At the GGA-PBE level, a Zn dopant on a Mn site in cubic OsMnTi2 (space group Fm-3m) (sublattice concentration 1/8) shows a substitution energy E_sub of 0.19 eV.
At the GGA-PBEsol level, a neutral Cu-on-Ga antisite in cubic AlGaCu (space group F-43m) (simulation box of 24 atoms) shows a mean density of states in a window of roughly ±0.4 eV centred on EF of 0.294 states/eV per atom.
According to GGA-PBEsol, monoclinic SnGeSi (space group C2/m) has a lattice constant a of 13.69 Å, a lattice constant b of 4.170 Å, a length of lattice vector c of 5.884 Å, a mass density of 4.794 g/cm^3, a mean distance to the closest neighbouring atom of 2.444 Å and a β (conventional cell) of 115.2 degrees.
At the PET-OMAD-S (machine-learned potential) level, the (001) facet of orthorhombic MoW2Si6 (space group C222) (thickness t = 19.8 Å) shows a surface energy of 1.89 J m⁻².
According to GGA-PBEsol, the (100) surface of In (space group I4/mmm) (5.0 Å film) has an E_vac − EF of 4.19 eV. Experiment gives In (I4/mmm) a work function of 4 eV.
According to HSE06+D3(BJ), the (111) surface of Cs2GeI6 (space group Fm-3m) (19.6 Å film) has an ionization potential (IP) of 6.08 eV.
According to GGA-PBE, a neutral In-on-Al antisite (site 1 of 2) in monoclinic ordered In0.4Ga0.2Al0.4P (space group Cm) (pure-element reservoirs, 30-atom supercell) has an E_f of 0.82 eV.
According to GGA-PBE, the (11-20) facet of R8 Ge (d_slab = 17.3 Å, hydrogen termination) (remark: doubtful) has a mean density of states in a window of roughly ±0.2 eV centred on EF of 0.038 states/eV per atom.
At the GGA-PBE level, tetragonal B8As4BiSb3 (space group I-4m2) shows a formation energy of 0.29 eV per atom.
According to r2SCAN meta-GGA, a neutral Eu interstitial in EuSn3 (space group P4/mmm) (32-atom cell, Eu-rich) (remark: doubtful: it includes the strain energy of another functional's geometry) has an E_f of 1.16 eV.
At the PBEsol+D3(BJ) level, a 2D slab of Ga5AlTe3Se3 (remark: doubtful: the cell and its end members may not have kept one structure) shows a ΔE_mix vs. isostructural 2D Al2TeSe and 2D Ga2TeSe of 7.780 meV atom⁻¹.
At the DFT-LDA level, a 2D slab of monoclinic WNbTe4 (space group Cm) (number of layers: 1) shows an E_vac − EF of 5.18 eV.
At the GGA-PBE level, a Ge dopant on an Al site in rhombohedral AlGaNP (space group R3m) (sublattice concentration 1/7) shows a mean density of states in a window of roughly ±0.4 eV centred on EF of 0.117 states/eV per atom.
According to HSE06 hybrid DFT, a 2D slab of rhombohedral Sc2Te3 (space group R-3m) (3-layer slab) has a theoretical bandgap energy of 0.93 eV.
According to rev-vdW-DF2, a neutral missing Se atom (site 1 of 3) in trigonal ordered NbS0.5Se1.5 (space group P3m1) (pure-element reservoirs, 24-atom supercell) (remark: doubtful: it includes the strain energy of another functional's geometry) has an E_f of 2.30 eV.
According to GGA-PBE, orthorhombic NiCoFe (space group Imm2) has a net magnetization of 1.58 μB per atom. In the lab, Fe0.3333Co0.3333Ni0.3333 (alloy, Fm-3m) shows a saturation moment per atom of 1.7 μB (5 K, SQUID magnetometry).
At the r²SCAN+D3(BJ)-ATM level, monoclinic TaYO4 (space group P2_1) shows a theoretical widest band gap in the vicinity of the Fermi level of 3.626 eV and a theoretical energy separation between the highest filled and lowest empty states of 3.626 eV. In the lab, TaYO4 (P2/c) shows an optical gap of 5.1 eV (at an unstated temperature, from absorption and luminescence, on a powder).
According to PET-OMAD-S (machine-learned potential), monoclinic ordered Ge0.5Sn0.5Si2N4 (space group Pm) has a polycrystalline longitudinal sound velocity of 8.226 km s⁻¹, a vt (polycrystal) of 4.315 km s⁻¹ and a Debye temperature derived from elastic moduli of 632.5 K.
At the PET-OMAD-S+D3(BJ) (machine-learned potential) level, a 2D slab of paraguanajuatite (Bi2Se3) (3-layer slab) shows a cleavage energy of 0.65 J m⁻².
At the r2SCAN meta-GGA level, a Sc dopant on a Nb site in trigonal AlNbTiC (space group P-3m1) (sublattice concentration 1/8) shows a mean density of states in a window of roughly ±0.4 eV centred on EF of 0.332 states/eV per atom.
At the EAM (force field) level, the (10-10) surface of AlCu (space group R-3m) (6.4 Å film) shows a surface energy of 1.43 J m⁻².
According to r2SCAN meta-GGA, the (100) facet of orthorhombic MoTiSi2 (space group Pmn2_1) (thickness t = 5.9 Å) (remark: doubtful: it includes the strain energy of another functional's geometry) has a surface energy of 1.99 J m⁻².
At the r2SCAN meta-GGA level, the (110) facet of Heusler AlMn2V (space group Fm-3m) (thickness t = 6.1 Å) (remark: doubtful) shows a net magnetization of 1.00 μB per atom.
According to GGA-PBEsol, orthorhombic TaCrO4 (space group Cmmm) has a lattice constant a of 6.452 Å, a lattice constant b of 6.556 Å and a length of lattice vector c of 3.041 Å.
According to GGA-PBEsol, trigonal MgCd2S3 (space group P3m1) has a theoretical direct gap Eg,dir of 1.467 eV.
According to Stillinger-Weber (force field), rhombohedral ordered Cd0.6Zn0.4S0.6Se0.4 (space group R3m) has an elastic constant C44 of 34.90 GPa, a Poisson's ratio (Hill) of 0.264, a polycrystalline longitudinal sound velocity of 4.837 km s⁻¹, a vt (polycrystal) of 2.741 km s⁻¹ and a Debye temperature derived from elastic moduli of 314.9 K.
At the GLLB-SC level, trigonal ordered Cd0.5Mg0.5S0.5Se0.5 (space group P3m1) shows a theoretical bandgap energy of 3.25 eV.
According to GGA-PBEsol, the (110) facet of cubic ZnLiN (space group F-43m) (thickness t = 8.6 Å) has a theoretical bandgap energy of 0.63 eV. As measured, bulk ZnLiN (F-43m) has a band gap of 1.91 eV (at an unstated temperature).
At the GGA-PBEsol level, a Ti dopant on a Ca site in rhombohedral NiCaH3 (space group R-3m) (sublattice concentration 1/7) (remark: doubtful) shows a net spin magnetic moment per cell of 1.258 Bohr magnetons and a maximum atom-resolved spin moment of 0.887 Bohr magnetons.
At the MACE-MPA-0 (machine-learned potential) level, tetragonal RuO2 (space group I4_1/amd) shows a volume per atom of 12.5 Å^3/atom. Measurements on RuO2 (P42/mnm) find a volume of 10.45 Å³/atom (diffraction).
At the GGA-PBEsol level, a neutral missing Sc atom in cubic ordered Sc0.25In0.75N (space group Pm-3m) (simulation box of 32 atoms) shows a theoretical widest band gap in the vicinity of the Fermi level of 0.202 eV and a theoretical energy separation between the highest filled and lowest empty states of 0.000 eV.
At the GGA-PBE level, the (100) facet of alpha-cristobalite SiO2 (thickness t = 5.1 Å) shows an ionization potential (IP) of 8.51 eV. Experimentally, SiO2 (amorphous) has an ionisation energy of 9.4 eV.